Relaxed structures from a DFT study of Re on As's site in As2Te3 (C2/m)

They can include metastable forms and reference structures, such as a clean host or a free molecule. Learned potentials proposed many of the starting structures, and made any amorphous part.

A periodic cell (As19ReTe30, charge +4), relaxed in r2SCAN+rVV10 with forces of up to 0.21 eV/Å left:
50
Lattice="-0.8559 0 9.9521 7.3066 -10.0542 0.0239 7.3066 10.0542 0.0239" pbc="T T T"
Te 5.286 -2.015 0.219
Te 5.29 2.019 0.219
Te 5.431 -6.053 0.368
Te 12.727 0.004 0.398
Te 5.449 6.066 0.367
As 2.805 -2.145 1.294
As 2.807 2.143 1.275
As 10.112 -0.004 1.438
As 10.171 -3.93 1.502
As 10.153 3.93 1.496
Te 7.555 -0.002 2.701
Te 7.615 -4.064 2.879
Te 7.604 4.066 2.892
Te 3.861 -4.019 3.234
Te 3.708 0.008 3.229
Te 3.87 4.025 3.249
Te 7.752 -8.213 3.259
Te 7.741 8.21 3.266
Te 10.993 -1.988 3.388
Te 10.99 2.003 3.382
As 8.526 -1.961 4.279
As 8.524 1.957 4.278
As 8.84 -5.951 4.426
As 8.843 5.941 4.44
Re 1.709 -0.004 4.619
As 5.179 -6.07 5.643
As 5.134 -1.968 5.638
As 5.129 1.978 5.628
As 5.181 6.079 5.63
As 12.5 0.009 5.791
Te 2.513 -1.903 6.368
Te 2.506 1.908 6.368
Te 10.026 -3.956 6.589
Te 10.011 3.959 6.585
Te 10.031 0.005 6.703
Te 6.174 3.989 7.047
Te 6.17 -3.984 7.061
Te 6.126 0.004 7.131
Te 6.217 -8.005 7.213
Te 6.221 8.025 7.204
As 3.555 -4.222 8.578
As 10.891 -1.93 8.647
As 3.429 -0.001 8.56
As 3.567 4.235 8.581
As 10.883 1.933 8.654
Te 8.328 -5.944 9.631
Te 0.954 0.011 9.586
Te 8.32 5.961 9.63
Te 8.344 -2.012 9.668
Te 8.335 2.007 9.667

A periodic cell (As19ReTe30, charge +2), relaxed in r2SCAN+rVV10 with forces of up to 0.12 eV/Å left:
50
Lattice="-0.8559 0 9.9521 7.3066 -10.0542 0.0239 7.3066 10.0542 0.0239" pbc="T T T"
Te 5.341 -2.002 0.235
Te 5.347 2.006 0.234
Te 5.442 -6.053 0.401
Te 12.727 0.005 0.396
Te 5.447 6.064 0.399
As 2.865 -2.079 1.287
As 2.87 2.081 1.283
As 10.151 0.001 1.428
As 10.183 -3.953 1.499
As 10.175 3.955 1.498
Te 7.554 -4.043 2.723
Te 7.522 0 2.664
Te 7.544 4.048 2.719
Te 7.723 -8.246 3.192
Te 3.763 0.002 3.247
Te 7.716 8.254 3.193
Te 3.727 -4.048 3.327
Te 3.735 4.051 3.326
Te 10.932 -1.991 3.427
Te 10.925 1.998 3.427
As 8.449 -1.987 4.218
As 8.441 1.99 4.215
As 8.605 -5.933 4.307
As 8.596 5.938 4.304
Re 1.706 0.002 4.585
As 5.27 -6.045 5.708
As 5.159 -1.983 5.679
As 5.157 1.987 5.677
As 5.263 6.053 5.702
As 12.593 0.007 5.787
Te 2.555 -1.886 6.398
Te 2.555 1.89 6.399
Te 10.106 -3.994 6.614
Te 10.108 3.999 6.607
Te 10.121 0.006 6.673
Te 6.224 -3.945 7.148
Te 6.22 3.95 7.143
Te 6.293 -8.029 7.232
Te 6.199 0.001 7.156
Te 6.288 8.04 7.224
As 3.518 0 8.498
As 3.609 -4.213 8.588
As 10.921 -1.939 8.603
As 10.921 1.949 8.605
As 3.618 4.218 8.589
Te 8.371 -1.99 9.632
Te 1.042 0.002 9.558
Te 8.37 1.991 9.631
Te 8.384 -5.962 9.653
Te 8.379 5.965 9.651

A periodic cell (As19ReTe30, charge +2, atomic moments summing to 1.6 μB), relaxed in r2SCAN+rVV10:
50
Lattice="-0.8559 0 9.9521 7.3066 -10.0542 0.0239 7.3066 10.0542 0.0239" pbc="T T T"
Te 5.342 -2.005 0.246
Te 5.349 2.01 0.248
Te 5.43 -6.036 0.385
Te 12.717 0.004 0.395
Te 5.435 6.047 0.385
As 2.849 -2.074 1.317
As 2.855 2.082 1.318
As 10.139 0 1.435
As 10.165 -3.95 1.491
As 10.16 3.953 1.493
Te 7.529 -0.001 2.672
Te 7.571 -4.051 2.783
Te 7.565 4.055 2.785
Te 7.697 -8.223 3.178
Te 7.693 8.227 3.183
Te 3.765 -4.045 3.314
Te 3.725 0.002 3.299
Te 3.768 4.049 3.314
Te 10.948 -1.984 3.414
Te 10.945 1.988 3.412
As 8.472 -1.978 4.238
As 8.469 1.978 4.237
As 8.662 -5.971 4.358
As 8.659 5.972 4.36
Re 1.636 0.003 4.645
As 5.127 -1.995 5.6
As 5.126 2.001 5.599
As 5.218 -6.056 5.691
As 5.217 6.065 5.689
As 12.558 0.007 5.8
Te 2.536 -1.893 6.407
Te 2.536 1.902 6.407
Te 10.063 -3.971 6.611
Te 10.059 3.974 6.604
Te 10.085 0.004 6.691
Te 6.186 -3.964 7.093
Te 6.165 0.002 7.062
Te 6.19 3.971 7.086
Te 6.27 -8.028 7.232
Te 6.27 8.043 7.229
As 3.574 -4.194 8.585
As 10.899 -1.94 8.626
As 3.529 0.002 8.555
As 10.897 1.948 8.629
As 3.585 4.198 8.588
Te 8.348 -1.997 9.641
Te 1.029 0.006 9.604
Te 8.348 1.999 9.644
Te 8.365 -5.959 9.66
Te 8.359 5.96 9.662

A periodic cell (As19ReTe30, atomic moments summing to 1.7 μB), relaxed in r2SCAN+rVV10 with forces of up to 0.16 eV/Å left:
50
Lattice="-0.8559 0 9.9521 7.3066 -10.0542 0.0239 7.3066 10.0542 0.0239" pbc="T T T"
Te 5.375 -1.993 0.27
Te 5.38 1.997 0.267
Te 5.413 -6.038 0.385
Te 12.726 0.004 0.388
Te 5.42 6.049 0.383
As 10.142 -4.007 1.444
As 2.895 -2.011 1.41
As 10.177 0.002 1.425
As 2.898 2.015 1.407
As 10.135 4.011 1.446
Te 7.52 -4.029 2.718
Te 7.53 0 2.678
Te 7.51 4.033 2.715
Te 7.679 -8.252 3.156
Te 7.678 8.259 3.158
Te 3.701 0.002 3.311
Te 3.689 -4.059 3.367
Te 10.953 -1.998 3.389
Te 10.946 2.006 3.391
Te 3.698 4.063 3.365
As 8.485 -1.983 4.211
As 8.477 1.986 4.208
As 8.535 -5.929 4.282
As 8.524 5.931 4.28
Re 1.577 0.004 4.673
As 5.253 -6.027 5.733
As 5.191 -1.994 5.655
As 5.187 2 5.654
As 5.25 6.035 5.729
As 12.543 0.005 5.787
Te 2.598 -1.914 6.404
Te 2.596 1.919 6.406
Te 10.087 -3.987 6.606
Te 10.088 3.992 6.604
Te 10.086 0.005 6.653
Te 6.218 -3.938 7.146
Te 6.229 0.003 7.115
Te 6.218 3.945 7.141
Te 6.279 -8.042 7.219
Te 6.278 8.051 7.216
As 3.516 -0.001 8.49
As 3.577 -4.137 8.63
As 10.89 -1.964 8.59
As 10.89 1.972 8.592
As 3.585 4.142 8.632
Te 8.351 -2 9.617
Te 1.051 0.001 9.621
Te 8.351 2.005 9.616
Te 8.355 -5.992 9.658
Te 8.351 5.994 9.655

A periodic cell (As19ReTe30, charge -2), relaxed in r2SCAN+rVV10 with forces of up to 0.14 eV/Å left:
50
Lattice="-0.8559 0 9.9521 7.3066 -10.0542 0.0239 7.3066 10.0542 0.0239" pbc="T T T"
Te 5.384 -1.98 0.312
Te 5.375 1.986 0.309
Te 5.369 -6.017 0.38
Te 12.705 -0.002 0.368
Te 5.359 6.021 0.378
As 10.042 -4.036 1.392
As 10.053 4.042 1.396
As 2.883 -1.934 1.487
As 10.2 0.003 1.481
As 2.874 1.929 1.486
Te 7.48 -4.008 2.753
Te 7.56 0.008 2.778
Te 7.487 4.018 2.754
Te 7.665 -8.295 3.203
Te 7.676 8.292 3.207
Te 3.679 0.001 3.291
Te 3.656 -4.031 3.376
Te 10.997 -2.012 3.357
Te 11.001 2.016 3.362
Te 3.646 4.031 3.369
As 8.468 -5.938 4.268
As 8.542 -1.99 4.263
As 8.546 2 4.262
As 8.477 5.94 4.273
Re 1.609 0.004 4.767
As 5.298 -2.044 5.669
As 5.284 2.049 5.664
As 5.261 -6.008 5.792
As 12.504 -0.002 5.792
As 5.241 6.008 5.782
Te 2.621 -1.834 6.39
Te 2.616 1.833 6.396
Te 10.065 -4.006 6.577
Te 10.034 0.004 6.649
Te 10.084 4.011 6.581
Te 6.261 0.007 7.104
Te 6.249 -8.06 7.239
Te 6.247 -3.934 7.226
Te 6.234 3.942 7.216
Te 6.24 8.054 7.235
As 3.496 -0.001 8.457
As 10.841 -2.001 8.586
As 10.851 2.003 8.588
As 3.557 -4.056 8.687
As 3.545 4.058 8.687
Te 8.274 -5.973 9.606
Te 8.315 -1.99 9.637
Te 1.038 -0.007 9.603
Te 8.325 2.004 9.635
Te 8.284 5.974 9.605

A periodic cell (As19ReTe30, charge -1, atomic moments summing to 0.9 μB), relaxed in r2SCAN+rVV10:
50
Lattice="-0.8559 0 9.9521 7.3066 -10.0542 0.0239 7.3066 10.0542 0.0239" pbc="T T T"
Te 5.391 -1.985 0.285
Te 5.4 1.991 0.292
Te 5.412 -6.027 0.378
Te 12.709 0.002 0.373
Te 5.41 6.038 0.376
As 10.117 -4.016 1.419
As 2.889 -1.959 1.449
As 10.174 0 1.425
As 10.119 4.017 1.427
As 2.894 1.958 1.453
Te 7.528 -4.038 2.726
Te 7.535 -0.003 2.712
Te 7.521 4.035 2.722
Te 7.691 -8.268 3.166
Te 7.684 8.273 3.161
Te 3.701 0.006 3.337
Te 3.684 -4.047 3.364
Te 10.965 -1.989 3.366
Te 10.967 1.996 3.37
Te 3.698 4.051 3.354
As 8.511 -1.992 4.226
As 8.507 1.987 4.218
As 8.532 -5.938 4.276
As 8.519 5.937 4.276
Re 1.565 -0.006 4.718
As 5.204 -2.023 5.611
As 5.189 2.023 5.619
As 5.24 -6.018 5.749
As 5.236 6.025 5.743
As 12.548 0.004 5.787
Te 2.6 -1.851 6.412
Te 2.598 1.877 6.421
Te 10.077 -3.99 6.592
Te 10.076 4 6.596
Te 10.075 0.008 6.652
Te 6.241 0.004 7.043
Te 6.211 -3.934 7.138
Te 6.217 3.939 7.131
Te 6.274 -8.049 7.223
Te 6.27 8.055 7.218
As 3.554 0.004 8.49
As 10.878 -1.984 8.581
As 10.876 1.99 8.587
As 3.577 -4.096 8.654
As 3.577 4.096 8.666
Te 8.338 -5.983 9.641
Te 8.342 -2 9.608
Te 1.077 0.004 9.611
Te 8.339 2.011 9.605
Te 8.346 5.998 9.653

A periodic cell (As19ReTe30, charge +1, atomic moments summing to 0.8 μB), relaxed in r2SCAN+rVV10 with forces of up to 0.17 eV/Å left:
50
Lattice="-0.8559 0 9.9521 7.3066 -10.0542 0.0239 7.3066 10.0542 0.0239" pbc="T T T"
Te 5.378 -2.006 0.235
Te 5.382 2.01 0.235
Te 5.447 -6.043 0.398
Te 12.731 0.005 0.4
Te 5.45 6.054 0.396
As 2.902 -2.041 1.31
As 2.905 2.048 1.308
As 10.163 0.002 1.424
As 10.184 -3.968 1.488
As 10.179 3.971 1.49
Te 7.556 -4.047 2.724
Te 7.523 0 2.653
Te 7.55 4.052 2.719
Te 7.709 -8.238 3.173
Te 7.704 8.246 3.173
Te 3.759 0.003 3.308
Te 3.73 -4.058 3.36
Te 10.934 -1.983 3.421
Te 10.93 1.986 3.421
Te 3.737 4.062 3.358
As 8.453 -1.98 4.209
As 8.449 1.983 4.207
As 8.593 -5.93 4.307
As 8.584 5.934 4.304
Re 1.63 0.003 4.602
As 5.14 -2.002 5.62
As 5.141 2.009 5.619
As 5.245 -6.042 5.712
As 5.24 6.049 5.709
As 12.591 0.004 5.804
Te 2.56 -1.883 6.419
Te 2.562 1.89 6.417
Te 10.089 -3.981 6.627
Te 10.091 3.983 6.62
Te 10.114 0.005 6.684
Te 6.202 -3.948 7.118
Te 6.199 0.002 7.064
Te 6.203 3.955 7.115
Te 6.287 -8.03 7.237
Te 6.284 8.038 7.235
As 3.562 0.001 8.475
As 3.605 -4.187 8.595
As 10.918 -1.951 8.612
As 10.919 1.962 8.614
As 3.616 4.191 8.597
Te 8.366 -1.998 9.633
Te 1.085 0.002 9.582
Te 8.369 2.002 9.632
Te 8.395 -5.975 9.662
Te 8.388 5.976 9.665

A periodic cell (As19ReTe30, charge +1, atomic moments summing to 2.4 μB), relaxed in r2SCAN+rVV10:
50
Lattice="-0.8559 0 9.9521 7.3066 -10.0542 0.0239 7.3066 10.0542 0.0239" pbc="T T T"
Te 5.376 -2.001 0.267
Te 5.379 2.005 0.265
Te 5.431 -6.039 0.366
Te 12.719 0.002 0.367
Te 5.433 6.048 0.364
As 2.876 -2.042 1.409
As 10.157 0.001 1.414
As 2.881 2.048 1.406
As 10.154 -3.976 1.452
As 10.149 3.98 1.453
Te 7.551 0 2.674
Te 7.573 -4.044 2.766
Te 7.568 4.049 2.766
Te 7.706 -8.22 3.162
Te 7.703 8.227 3.165
Te 3.761 -4.055 3.314
Te 3.757 0.002 3.315
Te 3.767 4.059 3.313
Te 10.976 -1.985 3.379
Te 10.972 1.99 3.378
As 8.511 -1.984 4.225
As 8.506 1.986 4.223
As 8.647 -5.969 4.343
As 8.642 5.971 4.345
Re 1.639 0.003 4.705
As 5.176 -1.986 5.608
As 5.173 1.992 5.606
As 5.229 -6.043 5.697
As 5.228 6.049 5.695
As 12.553 0.006 5.764
Te 2.581 -1.905 6.403
Te 2.581 1.909 6.405
Te 10.068 -3.978 6.592
Te 10.089 0.006 6.646
Te 10.067 3.984 6.589
Te 6.214 -3.958 7.1
Te 6.207 0.003 7.075
Te 6.216 3.963 7.096
Te 6.285 -8.039 7.207
Te 6.283 8.05 7.203
As 3.58 -4.15 8.608
As 10.891 -1.949 8.591
As 3.526 0.001 8.596
As 10.891 1.957 8.594
As 3.588 4.154 8.608
Te 8.352 -1.995 9.605
Te 1.038 0.002 9.631
Te 8.352 1.998 9.604
Te 8.372 -5.989 9.668
Te 8.366 5.992 9.667

A periodic cell (As19ReTe30, charge +3, atomic moments summing to 0.8 μB), relaxed in r2SCAN+rVV10:
50
Lattice="-0.8559 0 9.9521 7.3066 -10.0542 0.0239 7.3066 10.0542 0.0239" pbc="T T T"
Te 5.318 2 0.247
Te 5.313 -1.996 0.251
Te 5.432 -6.045 0.398
Te 12.72 0.006 0.391
Te 5.441 6.059 0.394
As 2.822 -2.109 1.298
As 2.827 2.112 1.29
As 10.135 0.001 1.447
As 10.177 -3.935 1.51
As 10.165 3.938 1.508
Te 7.539 -0.002 2.697
Te 7.579 -4.043 2.795
Te 7.565 4.048 2.794
Te 7.704 -8.23 3.199
Te 3.737 0.005 3.241
Te 7.701 8.236 3.201
Te 3.759 -4.028 3.29
Te 3.77 4.034 3.294
Te 10.962 -1.997 3.428
Te 10.95 2.007 3.427
As 8.486 -1.98 4.261
As 8.473 1.983 4.258
As 8.678 -5.967 4.36
As 8.668 5.968 4.361
Re 1.702 0.004 4.61
As 5.238 -6.055 5.694
As 5.154 -1.978 5.66
As 5.153 1.984 5.659
As 5.236 6.063 5.688
As 12.563 0.009 5.796
Te 2.538 -1.891 6.394
Te 2.539 1.896 6.396
Te 10.076 -3.987 6.608
Te 10.074 3.994 6.602
Te 10.093 0.007 6.694
Te 6.208 -3.958 7.127
Te 6.207 3.963 7.122
Te 6.276 -8.024 7.234
Te 6.17 0 7.151
Te 6.275 8.038 7.226
As 3.581 -4.214 8.588
As 10.906 -1.931 8.626
As 3.484 0 8.557
As 10.904 1.943 8.63
As 3.59 4.223 8.588
Te 0.99 0.006 9.577
Te 8.357 -5.942 9.654
Te 8.357 -1.988 9.658
Te 8.354 1.988 9.658
Te 8.352 5.95 9.652

A periodic cell (As19ReTe30, charge +2), relaxed in r2SCAN+rVV10:
50
Lattice="-0.8559 0 9.9521 7.3066 -10.0542 0.0239 7.3066 10.0542 0.0239" pbc="T T T"
Te 5.419 -1.939 0.214
Te 5.377 1.91 0.18
Te 5.369 -6.079 0.393
Te 5.347 6.109 0.362
Te 12.658 0.02 0.465
As 10.074 -3.82 1.361
As 2.968 -2.147 1.431
As 10.12 0.05 1.438
As 10.098 3.937 1.367
As 2.963 1.947 1.528
Te 7.268 0.012 2.534
Te 7.338 4.041 2.615
Te 7.421 -4.107 2.751
Te 7.558 8.035 2.823
Te 7.573 -8.071 2.934
Te 3.624 -4.061 3.347
Te 3.762 -0.04 3.422
Te 10.733 2.055 3.435
Te 10.745 -1.95 3.48
Te 3.856 4.04 3.572
As 8.195 -1.971 4.142
As 8.186 2.019 4.101
As 8.447 6.015 4.274
As 8.584 -6.083 4.39
As 1.308 -0.055 4.35
As 4.996 2.34 5.373
As 5.357 -2.193 5.604
As 5.253 6.128 5.737
As 5.402 -6.117 5.777
As 12.705 0.01 5.816
Te 10.199 0.039 6.576
Te 10.185 4.013 6.616
Te 10.071 -3.965 6.672
Te 2.908 -1.926 6.716
Te 2.744 1.911 6.716
Te 6.22 4.066 7.047
Te 5.982 -0.079 7.124
Te 6.33 -4.095 7.223
Te 6.292 8.068 7.332
Te 6.341 -8.08 7.37
Re 3.689 -0.042 8.439
As 3.584 -4.195 8.541
As 10.927 -1.916 8.56
As 10.917 1.916 8.599
As 3.506 4.19 8.6
Te 8.336 -1.956 9.585
Te 8.346 1.977 9.556
Te 8.37 6.042 9.586
Te 1.354 0.039 9.659
Te 8.359 -6.033 9.763

A periodic cell (As19ReTe30, charge +2, atomic moments summing to 1.6 μB), relaxed in r2SCAN+rVV10 with forces of up to 0.13 eV/Å left:
50
Lattice="-0.8559 0 9.9521 7.3066 -10.0542 0.0239 7.3066 10.0542 0.0239" pbc="T T T"
Te 5.44 -1.936 0.225
Te 5.439 1.928 0.238
Te 5.397 -6.104 0.386
Te 5.383 6.098 0.386
Te 12.654 0.002 0.46
As 10.114 -3.872 1.383
As 10.117 0.032 1.437
As 10.15 3.932 1.395
As 2.999 -2.101 1.496
As 2.997 2.103 1.527
Te 7.262 -0.003 2.511
Te 7.383 -4.087 2.665
Te 7.382 4.078 2.659
Te 7.573 8.027 2.842
Te 7.577 -8.059 2.856
Te 3.714 -4.068 3.421
Te 10.745 -2.017 3.462
Te 3.747 -0.012 3.468
Te 10.746 1.982 3.467
Te 3.728 4.031 3.453
As 8.197 -1.998 4.106
As 8.19 1.985 4.099
As 8.514 -6.049 4.329
As 1.273 -0.013 4.34
As 8.52 6.026 4.317
As 5.183 2.15 5.515
As 5.224 -2.136 5.592
As 5.359 6.098 5.748
As 5.367 -6.083 5.768
As 12.691 -0.001 5.792
Te 10.152 -4.019 6.636
Te 10.193 -0.013 6.586
Te 10.164 4 6.627
Te 2.83 -1.948 6.772
Te 2.811 1.93 6.753
Te 5.993 0.001 7.099
Te 6.309 4.032 7.114
Te 6.314 -4.037 7.189
Te 6.332 -8.077 7.329
Te 6.328 8.076 7.331
Re 3.666 0.042 8.505
As 3.601 -4.168 8.574
As 10.921 -1.913 8.589
As 10.933 1.945 8.586
As 3.56 4.203 8.596
Te 8.368 -1.994 9.594
Te 8.389 2 9.593
Te 8.39 -6.054 9.688
Te 1.329 -0.015 9.709
Te 8.416 6.035 9.677

A periodic cell (As19ReTe30, atomic moments summing to 1.6 μB), relaxed in r2SCAN+rVV10 with forces of up to 0.11 eV/Å left:
50
Lattice="-0.8559 0 9.9521 7.3066 -10.0542 0.0239 7.3066 10.0542 0.0239" pbc="T T T"
Te 5.347 -1.909 0.24
Te 5.394 1.913 0.221
Te 5.382 -6.059 0.381
Te 5.401 6.056 0.386
Te 12.685 -0.012 0.457
As 10.16 -3.982 1.398
As 2.93 2.032 1.445
As 10.138 3.932 1.402
As 2.905 -1.991 1.525
As 10.169 -0.022 1.459
Te 7.344 -0.009 2.611
Te 7.407 -4.054 2.655
Te 7.434 4.073 2.712
Te 7.538 -8.031 2.814
Te 7.529 8.042 2.869
Te 3.686 4.049 3.396
Te 3.779 -4.057 3.481
Te 10.825 -2.028 3.462
Te 3.702 0.014 3.453
Te 10.795 1.985 3.478
As 8.293 -2.022 4.134
As 8.27 1.995 4.162
As 8.515 -6.034 4.287
As 1.221 0.019 4.29
As 8.579 6.044 4.326
As 5.152 -2.184 5.514
As 5.3 2.172 5.552
As 5.286 -6.077 5.78
As 12.646 0.004 5.848
As 5.371 6.102 5.802
Te 10.176 -3.994 6.627
Te 10.162 -0.008 6.638
Te 2.785 -1.922 6.685
Te 2.891 1.909 6.686
Te 10.109 3.977 6.655
Te 6.285 -4.012 7.142
Te 5.985 0.028 7.098
Te 6.341 4.035 7.192
Te 6.309 -8.053 7.325
Te 6.333 8.079 7.354
Re 3.662 -0.002 8.43
As 3.616 4.112 8.542
As 3.576 -4.109 8.589
As 10.91 -1.968 8.61
As 10.922 1.975 8.595
Te 8.398 -6.048 9.621
Te 8.368 -1.993 9.6
Te 8.384 1.993 9.628
Te 1.286 -0.038 9.655
Te 8.379 6.038 9.686

A periodic cell (As19ReTe30, charge -2), relaxed in r2SCAN+rVV10 with forces of up to 0.17 eV/Å left:
50
Lattice="-0.8559 0 9.9521 7.3066 -10.0542 0.0239 7.3066 10.0542 0.0239" pbc="T T T"
Te 5.481 1.754 0.067
Te 5.447 -1.996 0.162
Te 5.393 6.028 0.313
Te 5.396 -6.104 0.425
Te 12.613 -0.052 0.392
As 3.054 1.839 1.34
As 10.194 -4.097 1.357
As 2.983 -2.054 1.382
As 10.096 -0.031 1.421
As 10.171 4.028 1.53
Te 7.484 4.07 2.716
Te 7.635 -8.101 2.791
Te 7.499 -4.125 2.784
Te 7.431 -0.041 2.796
Te 7.554 8.042 2.881
Te 3.836 3.997 3.339
Te 3.779 -4.056 3.42
Te 10.922 -2.03 3.392
Te 3.834 -0.083 3.427
Te 10.908 1.989 3.467
As 8.382 2.02 4.211
As 8.656 -6.147 4.26
As 8.466 -2.102 4.263
As 1.366 -0.07 4.311
As 8.632 6.092 4.327
As 5.512 2.285 5.556
As 4.973 6.148 5.588
As 12.424 0.062 5.712
As 5.263 -5.994 5.782
As 4.83 -1.555 6.306
Te 9.983 0.014 6.636
Te 3.058 1.807 6.568
Te 10.069 3.991 6.649
Te 9.862 -4.059 6.659
Te 2.27 -2.087 6.799
Te 6.273 4.298 7.053
Te 6.226 -8.093 7.217
Te 6.043 8.063 7.159
Te 6.201 -4.026 7.26
Te 6.441 0.468 7.299
Re 3.898 -0.227 8.134
As 3.625 3.955 8.499
As 3.645 -4.22 8.646
As 10.786 -2.001 8.551
As 10.83 1.999 8.618
Te 1.475 -0.088 9.466
Te 8.445 -6.176 9.606
Te 8.268 -2.031 9.678
Te 8.339 2.061 9.696
Te 8.38 5.982 9.7

A periodic cell (As19ReTe30, charge -1, atomic moments summing to 0.8 μB), relaxed in r2SCAN+rVV10:
50
Lattice="-0.8559 0 9.9521 7.3066 -10.0542 0.0239 7.3066 10.0542 0.0239" pbc="T T T"
Te 5.475 1.773 0.099
Te 5.453 -2.012 0.201
Te 5.412 6.017 0.316
Te 5.383 -6.098 0.421
Te 12.622 -0.039 0.389
As 3.036 1.875 1.326
As 10.212 -4.101 1.379
As 2.975 -2.032 1.411
As 10.103 -0.033 1.424
As 10.155 4.024 1.535
Te 7.479 -4.122 2.721
Te 7.453 4.058 2.699
Te 7.59 -8.103 2.769
Te 7.41 -0.063 2.755
Te 7.528 8.068 2.815
Te 3.804 3.982 3.345
Te 3.727 -4.049 3.426
Te 10.9 -2.039 3.408
Te 3.799 -0.074 3.419
Te 10.895 1.985 3.467
As 8.615 -6.123 4.236
As 8.427 -2.103 4.229
As 8.366 2.008 4.183
As 1.318 -0.04 4.261
As 8.569 6.095 4.287
As 5.555 2.276 5.6
As 5.036 6.137 5.606
As 12.457 0.071 5.712
As 5.261 -5.985 5.788
As 4.88 -1.606 6.307
Te 10.01 0.01 6.627
Te 3.102 1.797 6.587
Te 10.073 3.998 6.646
Te 9.922 -4.072 6.655
Te 2.323 -2.084 6.854
Te 6.299 4.289 7.104
Te 6.093 8.079 7.139
Te 6.224 -8.074 7.232
Te 6.191 -4.002 7.276
Te 6.474 0.416 7.299
Re 3.933 -0.256 8.183
As 3.636 3.992 8.497
As 10.819 -1.992 8.553
As 10.817 1.973 8.6
As 3.601 -4.218 8.655
Te 1.487 -0.078 9.474
Te 8.449 -6.147 9.607
Te 8.312 -2.048 9.661
Te 8.317 2.046 9.694
Te 8.358 5.973 9.73

A periodic cell (As19ReTe30, charge +1, atomic moments summing to 2.4 μB), relaxed in r2SCAN+rVV10 with forces of up to 0.11 eV/Å left:
50
Lattice="-0.8559 0 9.9521 7.3066 -10.0542 0.0239 7.3066 10.0542 0.0239" pbc="T T T"
Te 5.406 -1.939 0.245
Te 5.406 1.94 0.239
Te 5.376 -6.091 0.376
Te 12.65 0 0.442
Te 5.375 6.093 0.376
As 10.122 -3.93 1.363
As 10.123 3.934 1.365
As 2.961 -2.067 1.501
As 10.135 0.003 1.456
As 2.964 2.071 1.499
Te 7.293 0.001 2.568
Te 7.376 -4.077 2.66
Te 7.378 4.081 2.667
Te 7.554 -8.04 2.822
Te 7.556 8.038 2.824
Te 3.706 -4.053 3.439
Te 3.704 4.05 3.437
Te 10.762 -2.015 3.462
Te 3.721 -0.002 3.453
Te 10.764 2.012 3.461
As 8.227 -2.009 4.114
As 8.23 2.008 4.115
As 8.508 -6.041 4.307
As 1.242 0 4.292
As 8.512 6.04 4.31
As 5.193 -2.153 5.571
As 5.193 2.153 5.569
As 5.322 -6.085 5.77
As 12.627 0.002 5.791
As 5.321 6.087 5.769
Te 10.136 -3.998 6.629
Te 10.149 0.001 6.603
Te 10.138 4 6.633
Te 2.807 -1.94 6.708
Te 2.806 1.935 6.709
Te 5.997 0.001 7.112
Te 6.305 -4.039 7.167
Te 6.302 4.038 7.166
Te 6.297 -8.076 7.301
Te 6.297 8.078 7.299
Re 3.641 -0.003 8.476
As 3.597 -4.14 8.563
As 10.899 -1.945 8.575
As 10.899 1.949 8.575
As 3.595 4.147 8.559
Te 8.356 -1.984 9.593
Te 8.357 1.984 9.593
Te 8.392 6.041 9.65
Te 8.391 -6.045 9.651
Te 1.301 -0.004 9.674

A periodic cell (As19ReTe30, charge +3, atomic moments summing to 0.9 μB), relaxed in r2SCAN+rVV10 with forces of up to 0.12 eV/Å left:
50
Lattice="-0.8559 0 9.9521 7.3066 -10.0542 0.0239 7.3066 10.0542 0.0239" pbc="T T T"
Te 5.457 -1.942 0.2
Te 5.456 1.937 0.211
Te 5.358 -6.112 0.382
Te 5.346 6.117 0.356
Te 12.635 0.014 0.451
As 10.074 -3.848 1.344
As 10.084 0.025 1.411
As 10.1 3.908 1.366
As 3.012 -2.152 1.496
As 3.043 2.067 1.585
Te 7.231 0.003 2.498
Te 7.336 4.063 2.635
Te 7.368 -4.098 2.687
Te 7.585 8.031 2.829
Te 7.614 -8.063 2.863
Te 3.654 -4.068 3.402
Te 10.721 -1.995 3.441
Te 10.704 2.024 3.424
Te 3.753 -0.034 3.467
Te 3.745 4.03 3.498
As 8.163 -1.987 4.101
As 8.146 1.996 4.091
As 8.458 6.013 4.302
As 8.518 -6.054 4.359
As 1.279 -0.031 4.363
As 5.112 2.197 5.483
As 5.277 -2.139 5.634
As 5.304 6.113 5.726
As 5.378 -6.086 5.769
As 12.681 0.014 5.768
Te 10.171 0.019 6.537
Te 10.102 -3.997 6.632
Te 10.154 4.011 6.607
Te 2.846 -1.939 6.776
Te 2.778 1.916 6.755
Te 5.979 0.004 7.117
Te 6.258 4.048 7.084
Te 6.325 -4.061 7.218
Te 6.319 -8.086 7.336
Te 6.296 8.086 7.307
Re 3.653 0.009 8.524
As 3.562 -4.204 8.569
As 10.915 -1.9 8.564
As 10.907 1.921 8.57
As 3.522 4.199 8.581
Te 8.342 -1.988 9.575
Te 8.345 1.994 9.561
Te 8.382 -6.078 9.729
Te 1.357 0.012 9.717
Te 8.381 6.064 9.653

A periodic cell (As19ReTe30, charge +4), relaxed in r2SCAN+rVV10 with forces of up to 0.14 eV/Å left:
50
Lattice="-0.8559 0 9.9521 7.3066 -10.0542 0.0239 7.3066 10.0542 0.0239" pbc="T T T"
Te 5.482 -1.924 0.2
Te 5.471 1.932 0.193
Te 5.371 -6.137 0.376
Te 5.39 6.141 0.368
Te 12.651 0 0.46
As 10.138 -3.838 1.382
As 10.094 -0.004 1.415
As 10.114 3.834 1.374
As 3.035 -2.221 1.542
As 3.024 2.239 1.509
Te 7.204 -0.006 2.458
Te 7.338 4.066 2.645
Te 7.349 -4.076 2.653
Te 7.675 -8.059 2.882
Te 7.692 8.052 2.869
Te 3.676 -4.08 3.465
Te 10.676 -2.009 3.497
Te 3.853 -0.011 3.504
Te 10.67 2.011 3.478
Te 3.679 4.054 3.467
As 8.102 -1.986 4.088
As 8.102 1.981 4.084
As 8.461 -6.014 4.366
As 1.4 0 4.423
As 8.454 5.999 4.358
As 5.138 -2.078 5.53
As 5.142 2.084 5.539
As 5.404 -6.085 5.767
As 12.787 0.009 5.794
As 5.408 6.097 5.758
Te 10.252 0.005 6.492
Te 10.166 -3.995 6.601
Te 10.158 4.007 6.62
Te 2.781 -1.925 6.783
Te 2.782 1.918 6.78
Te 6.294 -4.015 7.133
Te 5.946 -0.003 7.113
Te 6.288 4.023 7.135
Te 6.362 -8.07 7.36
Te 6.366 8.081 7.353
As 3.564 -4.226 8.545
As 3.591 4.229 8.53
As 10.962 -1.891 8.56
Re 3.633 -0.014 8.58
As 10.957 1.891 8.569
Te 8.387 -1.982 9.559
Te 8.378 1.954 9.555
Te 8.407 -6.03 9.702
Te 8.394 6.04 9.707
Te 1.412 -0.006 9.774
